Computed values

Calculations on ZnAlON in Pmc21 with r2SCAN meta-GGA yield an ε_∞ (r2SCAN) of 4.17.

With r²SCAN+U, we obtain for the (10-1) face of CrNa3F6 in No. 14 a specific surface energy of 0.56 J/m².

With r2SCAN meta-GGA, we obtain for the (310) face of spinel Ni2GeO4 a specific surface energy of 1.80 J/m².

Calculations on Cu4Zr3Ge4 in No. 71 with r2SCAN meta-GGA yield a shear modulus G of 74 GPa and a Young modulus of 189 GPa.

With r2SCAN meta-GGA, we obtain for MgBa3Si2O8 in No. 164 a theoretical direct gap E_g^dir of 5.72 eV.

Calculations on ordered AgGa0.5Al0.5S2 in No. 82 with the RPA on formation and cohesion (on r²SCAN's orbitals) yield an energy of formation from the elements within the RPA of -0.80 eV/atom and an atomisation energy per atom within the random phase approximation (RPA) of 3.59 eV/atom.

Calculations on Pt3Sr2O8 in No. 166 (non-spin-polarized) with r2SCAN meta-GGA yield a mass per unit volume of 7.93 g/cm³ and a cohesive energy E_c of 4.83 eV/atom.

In experiments on Zn2VO4 (Fd-3m), the density is 5200 kg/m³. Calculations on Zn2VO4 in Imma with r²SCAN+rVV10 yield a mass per unit volume of 5.58 g/cm³, an energy relative to competing phases of 19 meV per atom and a cohesive energy E_c of 4.90 eV/atom.

Calculations on the (001) face of Bi2SnHg in No. 123 with r²SCAN+rVV10 yield a specific surface energy of 0.39 J/m².

With r2SCAN meta-GGA, we obtain for the (013) face of ZnGeAsP in No. 24 a specific surface energy of 0.82 J/m².

Calculations on AlFeSr2O6 in No. 225 with r²SCAN+U, by a search for non-collinear orders yield a total magnetization from a noncollinear calculation of 0.00 μB per formula unit.

Calculations on AlZnSbTe in No. 160 with DD-RSH-CAM with spin-orbit coupling yield a theoretical E_g of 2.05 eV.

With HSE06 hybrid DFT, we obtain for BaMo2O9Se in No. 4 a theoretical direct gap E_g^dir of 4.66 eV and a theoretical band-gap energy (incl. SOC) of 4.63 eV.

With r²SCAN with spin-orbit coupling in second variation, we obtain for AlFe6Ge in No. 123 a r2SCAN m_orb at the site with the largest local moment of 0.043 Bohr magnetons.

With r²SCAN+DMFT at 600 K with a fixed double counting, we obtain for YReFe11 in Imm2 a relative DMFT spectral weight of the magnetic ions at the poorer gap edge (taken as 0 for no gap or a gap set by a wide band) of 0.00 % and a DMFT average long-lived local moment per Fe atom of 1.24 Bohr magnetons.

Measurements on NaPN2 (I-42d) find a volume of 10.78 Å³/atom (diffraction). Calculations on chalcopyrite NaPN2 in I-42d with AFQMC on the volume (with the RPA's size correction) yield a B_0 (AFQMC) of 147.6 GPa, an AFQMC equilibrium volume of 10.72 Å³/atom and a ΔV/V (AFQMC − DFT) of -0.1 %.

In the lab, BeTe (F-43m) shows a smallest direct gap of 4.1 eV (298 K). Calculations on B3 BeTe with HSE06 hybrid DFT yield a theoretical direct gap E_g^dir of 4.49 eV.

With r2SCAN meta-GGA, we obtain for AlZnPS in No. 25 a mass per unit volume of 3.22 g/cm³ and a cohesive energy E_c of 3.69 eV/atom.

Calculations on gamma-brass Zn11Ni2 with r2SCAN meta-GGA yield a shear modulus G of 55 GPa and a Young modulus of 142 GPa.

Calculations on GaNiTi in No. 189 with r2SCAN meta-GGA (remark: the magnetic order is undecided) yield a net spin moment of 0.12 μ_B/atom.

With r2SCAN meta-GGA, we obtain for the (112) face of Ga5Rh6Ni in No. 71 a vacuum work function of 4.51 eV.

In experiments on Zr (P63/mmc), the work function is 4.05 eV (photoelectric measurement). Calculations on the (11-21) face of ω-Zr with r2SCAN meta-GGA yield a vacuum work function of 3.39 eV.

With r2SCAN meta-GGA, we obtain for RuCaO3 in No. 62 a shear modulus G of 83 GPa and a Young modulus of 218 GPa.

Calculations on InAsTe in No. 62 with HSE06, with r²SCAN's spin-orbit correction yield a theoretical band-gap energy (E_g) in the PV cell of 0.70 eV.

Calculations on SnNb2C MAX phase in No. 194 with r2SCAN meta-GGA yield a net spin moment of 0.00 μ_B/atom.

Calculations on Ga3Ti2Hf3 in No. 193 with r2SCAN meta-GGA yield a formation energy of -0.56 eV/atom.

Calculations on double perovskite MnNiTb2O6 with the RPA on the spins' coupling (on r²SCAN+U's orbitals) yield an energy of antiparallel relative to parallel spins in the random phase approximation of 7 meV per magnetic atom and a RPA superexchange coupling across one anion of 3.7 meV.

Calculations on U2N2S in No. 164 with r2SCAN meta-GGA yield a mass per unit volume of 10.49 g/cm³, an energy relative to competing phases of -121 meV per atom, a cohesive energy E_c of 6.58 eV/atom and a total DOS at the Fermi energy of 0.81 per eV per atom.

Calculations on Ca2As3 in P2/c with r2SCAN meta-GGA yield a cell volume per atom of 24.1 Å³/atom.

Calculations on MgZrB2O6 in No. 148 with HSE06 hybrid DFT yield a theoretical E_g of 6.07 eV.

With HSE06 hybrid DFT, we obtain for Mn3NiY4O12 in No. 2 a theoretical direct gap E_g^dir of 1.64 eV.

With r2SCAN meta-GGA, we obtain for CoFe6Ge in No. 160 a formation energy of -0.08 eV/atom.